Calculated properties

## K1 La1 O6 Ti2 (space group Amm2)
r2SCAN results
calculated band gap: 2.60 eV

## Ta5P6 (space group P63/mcm)
LDA results
calculated band gap: 0.00 eV

## C2 Si1 Ti1 (space group R3m), +2% uniaxial strain along [0001]
PW91 results
calculated band gap: 1.23 eV

## SnSi7 (space group Pm)
PBE0@PBE results
calculated band gap: 1.26 eV

## half-Heusler LiZnN, -0.8% biaxial strain in the (110) plane
GW (G0W0@PBE) results
calculated band gap: 1.49 eV
experimental value: unstrained LiZnN (F-43m): band gap 1.91 eV (at an unstated temperature)

## Sr2ZrSnO6 (space group I4/m), -1.6% biaxial strain in the (100) plane
HSE06@PBE results
calculated band gap: 6.24 eV

## La1 O3 Y1 (space group P-3m1), +1.6% biaxial strain in the (0001) plane
HSE06@PBE results
calculated band gap: 5.60 eV

## Al2 Ga1 In1 Se6 (space group Cm)
GLLB-SC results
calculated band gap: 2.49 eV

## Mo4 S1 Se1 Te6 (space group P3m1)
HSE06@PBE results
remark: doubtful: the step to a band edge, which was taken from another method's bands, may not hold here
calculated band gap: 0.55 eV

## Hf1 O4 Zr1 (space group P21), +2.4% biaxial strain in the (001) plane
HSE06@PBE results
calculated band gap: 5.83 eV

## Co2 Pb2 Y1 (space group I4/mmm)
PBEsol results
calculated band gap: 0.00 eV

## F6 N1 Na1 (space group Fm-3m)
GLLB-SC results
calculated band gap: 4.08 eV

## Co1 Pd2 Pt1 Si4 (space group Pm), -0.75% uniaxial strain along [001]
WC results
calculated band gap: 0.00 eV

## 4H-CdI2 (space group P63mc)
rVV10 results
calculated band gap: 1.95 eV
experimental value: band gap 3.2 eV (an indirect gap, at an unstated temperature, by optical absorption, on a single crystal)

## ScRuFe2O6 (space group R3)
rSCAN results
calculated band gap: 0.00 eV

## Nb2 O5 (space group I4/mmm)
HSE06@PBE results
calculated band gap: 2.91 eV
experimental value: Nb2 O5 (phase not stated): band gap 3.4 eV (approximate)

## S4 V1 W1 (space group P-6m2)
r2SCAN+rVV10 results
calculated band gap: 0.00 eV

## AuLiZn2 (space group Fm-3m), on the lattice of AuScZn2
PBE results
calculated band gap: 0.00 eV

## Fe3 Pt2 (space group P4/mmm), no spin
PBE results
calculated band gap: 0.00 eV

## Au1 S2 Sb1 (space group R3m)
HSE06 results
calculated band gap: 0.76 eV

## 2H-SnS2 (space group P-3m1)
r2SCAN results
calculated band gap: 1.54 eV
experimental value: band gap 2.2 eV (CdI2 type, berndtite)

## Nb1 Sn1 Te4 (space group P3m1)
PBE+D3(BJ) results
calculated band gap: 0.00 eV

## rock-salt LiCl
HSE06 results
calculated band gap: 7.85 eV
experimental value: band gap 9.4 eV (rock salt, mostly low-temperature values)

## Ti12In2TlSn (space group P-6m2), +2.25% uniaxial strain along [0001], other dimensions held
PBEsol results
calculated band gap: 0.00 eV